First-principles data

magnesium nickel nitride Mg₂NiN₂ in C2/m, no. 12
functional: HSE06
cell volume per atom: 12.2 Å³/atom

Hg₂MnZnS₂Se₂ in P1, no. 1, -1.5% biaxial strain in the (001) plane
functional: MACE-MPA-0 (machine-learned potential)
maximum zone-centre phonon frequency ω_max of the modelled cell: 268.0 cm^-1
energy relative to the unstrained structure: 2.885 meV atom⁻¹
average in-plane normal stress (+ tensile, − compressive): -1.212 GPa

Hg₃STe₂ in Cc, no. 9
functional: r2SCAN
D_calc: 7.678 g cm⁻³
mean nearest-neighbour distance: 2.665 Å
a-axis lattice constant: 7.776 Å
lattice parameter b: 13.49 Å
lattice parameter c: 7.768 Å
β (conventional cell): 109.3 deg

CaZnAgSi2 in I-4m2
functional: PET-OMAD-S (machine-learned potential)
Voigt–Reuss–Hill shear modulus: 46.16 GPa
Hill-averaged Young's modulus: 116.3 GPa
C11: 144.7 GPa
C12: 31.80 GPa
C13: 52.66 GPa
C33: 170.9 GPa

NbNi₅ intermetallic in F4̄3m, no. 216
functional: HSE06
Poisson's ratio from the Hill-averaged bulk and shear moduli: 0.294
isotropic aggregate VP: 6.380 km/s
polycrystalline shear wave velocity: 3.449 km/s
θD from the mean sound velocity: 507.3 K

L12 NbIr₃, +2% uniaxial strain along [110]
functional: r²SCAN+D3(BJ)-ATM
cell volume per atom: 14.9 Å³/atom
measured: unstrained NbIr3 (Pm-3m): volume = 14.72 Å³/atom (diffraction)

M'-YTaO4 in P2/c
functional: HSE06+BSE
electron–hole binding energy of the lowest direct excitonic state: 1.130 eV
first bright exciton energy EX: 5.501 eV
index of refraction n at a wavelength of 589 nm accounting for electron-hole attraction: 2.183

IrSn intermetallic in Pnma, no. 62, on the lattice of IrGe
functional: r2SCAN
electronic DOS in a window of about ±0.4 eV centered on the Fermi energy: 0.463 states/eV per atom
maximum zone-centre phonon frequency ω_max of the modelled cell: 279.5 cm^-1

La2YCd in P4/mmm
functional: HSE12+SOC
calculated Eg: 0.00 eV

IrPdIn intermetallic in C2/m, no. 12
functional: MACE-MPA-0 (machine-learned potential)
cell volume per atom: 16.5 Å³/atom

rhombohedral antimony telluride in R3̄m, no. 166, +3.6% shear strain between [1-100] and [11-20]
functional: r²SCAN+D3(BJ)
lowest Γ-point phonon frequency excluding acoustic modes (imaginary reported as negative): 46.35 cm^-1

Zr₂CSi in Pmn2₁, no. 31
functional: PBEsol
remark: without LO-TO splitting
top zone-centre optical mode: 499 cm^-1

Cd₂HgS₂Te in Imm2, no. 44, -1.5% biaxial strain in the (010) plane
functional: MVS
calculated Eg: 1.28 eV

AgAlSeTe in I2₁2₁2₁, no. 24
functional: r2SCAN
remark: without LO-TO splitting
top zone-centre optical mode: 347 cm^-1

lithium cadmium tin bromide Li₂CdSnBr₆ in R3, no. 146, +1.5% biaxial strain in the (10-10) plane
functional: r2SCAN
lowest Γ-point phonon frequency excluding acoustic modes (imaginary reported as negative): 46.73 cm^-1

Fe₂CrCSn in P4/mmm, no. 123, +3% uniaxial strain along [001]
functional: mBEEF
electronic DOS in a window of about ±0.2 eV centered on the Fermi energy: 0.665 states/eV per atom
spin polarization ratio near the Fermi energy: -12.49 %
largest atomic spin magnetic moment: 2.806 μB
energy relative to the unstrained structure: 7.106 meV atom⁻¹
uniaxial stress σ (positive in tension): 5.595 GPa

8H-SiC in P63mc, +0.5% biaxial strain in the (0001) plane
functional: PBEsol
remark: without LO-TO splitting
top zone-centre optical mode: 935 cm^-1
measured: unstrained SiC (3C (zinc blende), F-43m): highest zone-centre phonon = 797.5 cm⁻¹ (292 K, FTIR reflectance)

bromellite (beryllium oxide), -1.5% biaxial strain in the (11-20) plane
functional: r2SCAN
cell volume per atom: 6.7 Å³/atom
measured: unstrained BeO (P63mc): volume = 6.90 Å³/atom (diffraction)

Ta3CrMo2 in P4/mmm, on the lattice of Ta3WMo2
functional: LDA
electronic DOS in a window of about ±0.2 eV centered on the Fermi energy: 0.793 states/eV per atom

ordered Mg₀.₅Zn₀.₅O in P4̄m2, no. 115, -2% uniaxial strain along [001]
functional: BLYP
cell volume per atom: 12.7 Å³/atom

Ni₃Sn intermetallic in P6₃/mmc, no. 194, -0.8% biaxial strain in the (10-10) plane
functional: SevenNet-l3i5 (machine-learned potential)
cell volume per atom: 12.8 Å³/atom
measured: unstrained Ni3Sn (P63/mmc): volume = 12.89 Å³/atom (diffraction)

WRh₂Ni intermetallic in I4/mmm, no. 139
functional: OFR2
electronic DOS in a window of about ±0.2 eV centered on the Fermi energy: 0.921 states/eV per atom
average band velocity magnitude at EF: 3.181 10⁵ m/s

Ti₂Cd intermetallic in C2/m, no. 12
functional: PBEsol+DMFT
largest screened d-shell local moment in the paramagnetic phase: 0.136 μB
maximum short-time (τ = 0) d-shell moment: 1.698 μB
quasiparticle mass enhancement 1/Z: 1.193

CdY₂Ag intermetallic in P4/mmm, no. 123
functional: rSCAN
electronic DOS in a window of about ±0.2 eV centered on the Fermi energy: 0.745 states/eV per atom
average band velocity magnitude at EF: 3.781 10⁵ m/s

Ca₂MgTeS₂ in C2/c, no. 15
functional: HSE06
polycrystalline shear wave velocity: 3.211 km/s
θD from the mean sound velocity: 365.1 K

yttrium scandium nitride Y₅ScN₄ in C2/m, no. 12
functional: PET-OMat-S (machine-learned potential)
cell volume per atom: 17.7 Å³/atom

CaMnF6 in R-3, -3% uniaxial strain along [0001]
functional: HISS
lowest Γ-point phonon frequency excluding acoustic modes (imaginary reported as negative): 41.64 cm^-1

bismuth aluminum fluoride BiAlF₆ in R3̄, no. 148
functional: PBEsol
cell volume per atom: 14.6 Å³/atom

Zn₄Al₃GaAs₄O₄ in P1, no. 1
functional: r2SCAN
lowest Γ-point phonon frequency excluding acoustic modes (imaginary reported as negative): 76.57 cm^-1

VSi₂ (vanadium disilicide) in Fddd, no. 70, -1.5% biaxial strain in the (100) plane, other dimensions held
functional: r2SCAN
remark: without LO-TO splitting
top zone-centre optical mode: 509 cm^-1

ordered Sc₀.₆₂₅In₀.₃₇₅N in Immm, no. 71
functional: r2SCAN
E_f: -1.30 eV per atom

In₄GaP₄As in I4̄m2, no. 119, at 1 GPa
functional: GFN1-xTB (tight binding)
cell volume per atom: 25.4 Å³/atom